DFT results

PBE+D3(BJ) run on Al8Se5S3 in Pm finished: crystal density = 3.126 g/cm³, ⟨d_NN⟩ = 2.375 Å, a-axis lattice constant = 6.335 Å, unit-cell edge length b = 3.661 Å, c-axis lattice parameter = 16.19 Å, conventional-cell β = 90.34 degrees
r²SCAN+D3(BJ) run on calomel (dimercury dichloride) finished: crystal density = 7.194 g/cm³, ⟨d_NN⟩ = 2.458 Å, a-axis lattice constant = 4.442 Å, c-axis lattice parameter = 11.04 Å, d_avg (Cl site to first-shell neighbours) = 2.458 Å; vs experimental value: density = 7.19 g/cm³ (calomel, 293 K), a = 4.45, c = 10.89 Å (calomel, tetragonal)
GGA-PBE run on WV3O8 in Cmmm finished: crystal density = 6.130 g/cm³, ⟨d_NN⟩ = 1.936 Å, a-axis lattice constant = 6.521 Å, unit-cell edge length b = 6.623 Å, c-axis lattice parameter = 5.829 Å, mean W-site bond distance (CN = 6) = 1.952 Å
GGA-PBEsol run on L12 Fe3Ni finished: crystal density = 8.937 g/cm³, ⟨d_NN⟩ = 2.459 Å, a-axis lattice constant = 3.477 Å, mean Ni-site bond distance (CN = 12) = 2.459 Å
GGA-PBEsol run on CdMgSSe in P3m1 finished: crystal density = 4.072 g/cm³, ⟨d_NN⟩ = 2.520 Å, a-axis lattice constant = 4.158 Å, c-axis lattice parameter = 6.746 Å, mean Mg-site bond distance (CN = 4) = 2.512 Å
GGA-PBE run on Pb2YBiO6 in P4/mmm finished: crystal density = 8.383 g/cm³, ⟨d_NN⟩ = 2.272 Å, a-axis lattice constant = 4.336 Å, c-axis lattice parameter = 8.516 Å, mean Y-site bond distance (CN = 6) = 2.183 Å
r2SCAN meta-GGA run on rock-salt CsBr in Fm-3m finished: crystal density = 3.602 g/cm³, ⟨d_NN⟩ = 3.661 Å, a-axis lattice constant = 7.321 Å, mean Br-site bond distance (CN = 6) = 3.661 Å; vs experimental value: a = 7.23 Å (β, rock-salt); CsBr (Pm-3m): density = 4.433 g/cm³ (single crystal, 300 K)
PBE+D3(BJ) run on InTe in R3m finished: crystal density = 5.722 g/cm³, ⟨d_NN⟩ = 2.825 Å, a-axis lattice constant = 4.324 Å, c-axis lattice parameter = 26.07 Å, mean Te-site bond distance (CN = 3) = 2.862 Å; vs experimental value: InTe (I4/mcm): density = 6.29 g/cm³ (298 K)
GGA-PBEsol run on Sc2YInN4 in Pmm2 finished: crystal density = 5.880 g/cm³, ⟨d_NN⟩ = 2.260 Å, a-axis lattice constant = 3.270 Å, unit-cell edge length b = 4.628 Å, c-axis lattice parameter = 6.525 Å, mean Y-site bond distance (CN = 6) = 2.355 Å
GGA-PBEsol run on CoPtCu6 in P-6m2 finished: crystal density = 11.15 g/cm³, ⟨d_NN⟩ = 2.527 Å, a-axis lattice constant = 5.125 Å, c-axis lattice parameter = 4.161 Å, mean Co-site bond distance (CN = 12) = 2.553 Å
GGA-PBEsol run on cubic Laves phase CaPd2 finished: crystal density = 7.633 g/cm³, ⟨d_NN⟩ = 2.844 Å, a-axis lattice constant = 7.607 Å, mean Pd-site bond distance (CN = 6) = 2.690 Å; vs experimental value: a = 7.65 Å (MgCu2 type)
GGA-PBEsol run on Ba2NiMoS6 in Fm-3m finished: crystal density = 5.021 g/cm³, ⟨d_NN⟩ = 2.516 Å, a-axis lattice constant = 9.369 Å, mean S-site bond distance (CN = 2) = 2.342 Å
GGA-PBEsol run on elemental tantalum (Ta) in Fm-3m finished: crystal density = 16.48 g/cm³, ⟨d_NN⟩ = 2.954 Å, a-axis lattice constant = 4.178 Å, shortest interatomic distance involving Ta = 2.954 Å; vs experimental value: Ta (Im-3m): density = 16600 kg/m³ (at STP)
GGA-PBEsol run on CsCl-type AlCo finished: crystal density = 6.294 g/cm³, ⟨d_NN⟩ = 2.451 Å, a-axis lattice constant = 2.830 Å, mean Al-site bond distance (CN = 8) = 2.451 Å; vs experimental value: density = 6.04 g/cm³ (cubic, theoretical density), a = 2.86 Å (CsCl type)
r2SCAN meta-GGA run on C15b Laves phase MgCu4Sn, +1% [110] uniaxial strain finished: crystal density = 7.678 g/cm³, ⟨d_NN⟩ = 2.603 Å, min. Sn–1NN distance = 2.888 Å, longest Sn–X distance (X = first-shell neighbor) = 3.040 Å, average lateral strain = -0.235 %
GGA-PBEsol run on CdCuO2 in P-4m2 finished: crystal density = 7.357 g/cm³, ⟨d_NN⟩ = 2.020 Å, a-axis lattice constant = 3.797 Å, c-axis lattice parameter = 3.256 Å, mean Cu-site bond distance (CN = 4) = 1.928 Å
PBE+D3(BJ) run on TaPtTe4 in P2/m finished: crystal density = 9.436 g/cm³, ⟨d_NN⟩ = 2.736 Å, a-axis lattice constant = 5.821 Å, unit-cell edge length b = 3.844 Å, c-axis lattice parameter = 6.974 Å, conventional-cell β = 91.13 degrees
DFT-LDA run on Zn2SnSe2Te in I4/mmm finished: crystal density = 6.616 g/cm³, ⟨d_NN⟩ = 2.587 Å, a-axis lattice constant = 4.071 Å, c-axis lattice parameter = 16.21 Å, mean Zn-site bond distance (CN = 6) = 2.801 Å
GGA-PBEsol run on copper (Cu) finished: crystal density = 9.232 g/cm³, ⟨d_NN⟩ = 2.528 Å, a-axis lattice constant = 3.576 Å, mean Cu-site bond distance (CN = 12) = 2.528 Å; vs experimental value: density = 8.96 g/cm³ (fc cubic, 293 K), a = 3.61 Å (cubic)
GGA-PBEsol run on Zr2SiO3 in P-6m2 finished: crystal density = 5.533 g/cm³, ⟨d_NN⟩ = 2.266 Å, a-axis lattice constant = 3.052 Å, c-axis lattice parameter = 9.619 Å, mean Si-site bond distance (CN = 12) = 2.896 Å
GGA-PBEsol run on Co2Ru3Al5 in Cmmm finished: crystal density = 7.390 g/cm³, ⟨d_NN⟩ = 2.489 Å, a-axis lattice constant = 4.131 Å, unit-cell edge length b = 20.61 Å, c-axis lattice parameter = 2.935 Å, mean Ru-site bond distance (CN = 8) = 2.548 Å
GGA-PBEsol run on Zn3CTe in P3m1 finished: crystal density = 6.869 g/cm³, ⟨d_NN⟩ = 2.262 Å, a-axis lattice constant = 3.714 Å, c-axis lattice parameter = 6.795 Å, mean Te-site bond distance (CN = 3) = 2.663 Å
GGA-PBEsol run on Li2FeO2 in Immm finished: crystal density = 3.616 g/cm³, ⟨d_NN⟩ = 1.917 Å, a-axis lattice constant = 2.729 Å, unit-cell edge length b = 3.861 Å, c-axis lattice parameter = 8.866 Å, mean Fe-site bond distance (CN = 4) = 1.877 Å
GGA-PBE run on Ca2AgGe in P4/mmm finished: crystal density = 4.403 g/cm³, ⟨d_NN⟩ = 3.173 Å, a-axis lattice constant = 5.245 Å, c-axis lattice parameter = 3.573 Å, mean Ag-site bond distance (CN = 10) = 3.253 Å
GGA-PBE run on VAs in P63/mmc finished: crystal density = 6.847 g/cm³, ⟨d_NN⟩ = 2.504 Å, a-axis lattice constant = 3.279 Å, c-axis lattice parameter = 6.557 Å, mean As-site bond distance (CN = 6) = 2.504 Å; vs experimental value: VAs (Pnma): density = 6.28 g/cm³
GGA-PBE run on cubic rubidium cadmium trichloride in Pm-3m finished: crystal density = 3.454 g/cm³, ⟨d_NN⟩ = 2.853 Å, a-axis lattice constant = 5.269 Å, mean Rb-site bond distance (CN = 12) = 3.726 Å
GGA-PBEsol run on CoIr2Si6 in P-3m1 finished: crystal density = 7.867 g/cm³, ⟨d_NN⟩ = 2.363 Å, a-axis lattice constant = 3.919 Å, c-axis lattice parameter = 9.708 Å, mean Ir-site bond distance (CN = 8) = 2.447 Å
GGA-PBEsol run on Ba3SrTaNbSe9 in P3m1 finished: crystal density = 5.388 g/cm³, ⟨d_NN⟩ = 2.702 Å, a-axis lattice constant = 7.169 Å, c-axis lattice parameter = 10.28 Å, d_avg (Se site to first-shell neighbours) = 2.571 Å
GGA-PBE run on Mg3Au in P63/mmc finished: crystal density = 5.791 g/cm³, ⟨d_NN⟩ = 2.944 Å, a-axis lattice constant = 6.071 Å, c-axis lattice parameter = 4.849 Å, mean Au-site bond distance (CN = 12) = 2.998 Å; vs experimental value: a = 4.64, c = 8.46 Å (DO18)
GGA-PBE run on Li3AsTe4 in I-42m finished: crystal density = 4.059 g/cm³, ⟨d_NN⟩ = 2.676 Å, a-axis lattice constant = 6.568 Å, c-axis lattice parameter = 11.50 Å, mean As-site bond distance (CN = 4) = 2.617 Å
GGA-PBE run on L12 LuAl3 in Pm-3m finished: crystal density = 5.769 g/cm³, ⟨d_NN⟩ = 2.964 Å, a-axis lattice constant = 4.192 Å, mean Lu-site bond distance (CN = 12) = 2.964 Å; vs experimental value: a = 4.186 Å
GGA-PBEsol run on CuZn2O3 in Cm finished: crystal density = 5.762 g/cm³, ⟨d_NN⟩ = 1.950 Å, a-axis lattice constant = 11.86 Å, unit-cell edge length b = 3.201 Å, c-axis lattice parameter = 7.637 Å, conventional-cell β = 105.6 degrees